First-principles data

Fe2Mo3C in P4132 by r²SCAN -> bulk modulus B 238 GPa
SnSb4Se4(01-11) surface in P-3m1 by r2SCAN+rVV10 -> surface energy γ 0.51 J/m2
TaAs(110) surface in I41md by r²SCAN -> surface energy γ 2.05 J/m2
Co3MnV4 in Im-3m by r²SCAN -> net magnetic moment μ 0.73 Bohr magnetons per atom
LaCu2MnFeTc3O12 in P1 by r2SCAN+U+rVV10 -> net moment per magnetic atom from an unconstrained noncollinear calculation 0.00 μB
Al2Ca3As4 in C2/m by diffusion Monte Carlo on cohesion (with LDA's fixed nodes) -> E_coh (DMC) 3.80 eV atom⁻¹
Ti2O3 in Pbcn by r2SCAN+U -> largest local moment 0.68 μB, Js 0.00 T, E(lowest non-FM order) − E(FM) -12.1 meV per magnetic atom
ZrSi2S6 in P21/c by r2SCAN+rVV10 -> E_form -1.08 eV atom⁻¹
In2Ba3P4 in C2/c by HSEsol -> average volume per atom 29.3 A^3/atom
pilsenite (Bi4Te3) by r2SCAN+rVV10 -> average volume per atom 34.8 A^3/atom [experimental value: volume = 34.22 Å³/atom (diffraction)]
AgSn2Bi3 in P3m1 by r2SCAN+rVV10 -> average volume per atom 31.6 A^3/atom
FeCsO2 in P213 by r2SCAN+U -> average volume per atom 18.9 A^3/atom